Simulation summary

TiWTa<sub>4</sub>C<sub>6</sub> [C2/m, monoclinic], +2.4% biaxial strain in the (100) plane by PET-MAD-S 1.6 (machine-learned potential) → atomic volume 11.1 Å^3/atom
Pb6S3SeTe2 [C2/m], +0.5% biaxial strain in the (100) plane by LDA → atomic volume 27.5 Å^3/atom
InBiN<sub>2</sub> [P4/mmm, tetragonal] by PBEsol → atomic volume 15.2 Å^3/atom
Al<sub>3</sub>AuCo [P3m1, trigonal], -2% uniaxial strain along [0001] by LDA → atomic volume 14.6 Å^3/atom
SrInSn [Pnma] by PBE+D3(BJ) → atomic volume 30.2 Å^3/atom
Nb<sub>2</sub>TaN<sub>3</sub> [P-6m2, hexagonal], +1.5% biaxial strain in the (0001) plane by r2SCAN → atomic volume 11.1 Å^3/atom
delta′-dititanium nitride [I4<sub>1</sub>/amd, tetragonal], -0.75% biaxial strain in the (001) plane by AM05 → atomic volume 12.2 Å^3/atom; vs measured: unstrained Ti2N (I41/amd): volume = 12.58 Å³/atom (diffraction)
InGaSb2 [Ima2] by PET-OMAD-S+D3(BJ) (machine-learned potential) → atomic volume 30.4 Å^3/atom
ordered Mg<sub>0.5</sub>Cd<sub>0.5</sub>S<sub>0.5</sub>Se<sub>0.5</sub> [R3m, rhombohedral] by PET-OMat-S (machine-learned potential) → atomic volume 20.9 Å^3/atom
ordered RbTa<sub>0.5</sub>Nb<sub>0.5</sub>O<sub>3</sub> [Fm-3m, cubic] by PBE → atomic volume 13.5 Å^3/atom
ordered HgS<sub>0.25</sub>Se<sub>0.25</sub>Te<sub>0.5</sub> [P3m1, trigonal], +1.6% uniaxial strain along [0001] by Stillinger-Weber (force field) → atomic volume 30.1 Å^3/atom
PtPd<sub>3</sub>Ge<sub>2</sub>Si<sub>2</sub> [Pm, monoclinic], +0.5% uniaxial strain along [100] by PBEsol → atomic volume 15.3 Å^3/atom
SnCo<sub>2</sub>Ta [Fm-3m, cubic] by vdW-DF-C09 → atomic volume 14.2 Å^3/atom
Cu2Al2SbPCl2 [C2], -0.8% biaxial strain in the (100) plane by PBE → atomic volume 25.8 Å^3/atom
In4NPAs2 [P1] by PBE → atomic volume 24.9 Å^3/atom
rocksalt zirconium(III) nitride, +1.5% uniaxial strain along [001] by r2SCAN → atomic volume 12.2 Å^3/atom; vs measured: unstrained ZrN (Fm-3m): volume = 11.99 Å³/atom (diffraction)